Computed values

Within rVV10, Hf2NbTe2 [I4/mmm] is found to have a mean atomic volume of 24.9 Å^3/atom.

PdAg8 [I4/mmm] was studied in EAM (force field), where its mean atomic volume equals 16.8 Å^3/atom.

HgTe [F-43m] (+1.5% biaxial strain in the (110) plane) was studied in PET-OMat-S (machine-learned potential), where its mean atomic volume equals 37.8 Å^3/atom. In the lab, unstrained HgTe (F-43m) shows a volume of 34.01 Å³/atom (diffraction).

Within HSE06, HgZn4Te5 [R3m] (under uniaxial strain of +1.5% in the [1-100] direction) is found to have a mean atomic volume of 30.4 Å^3/atom.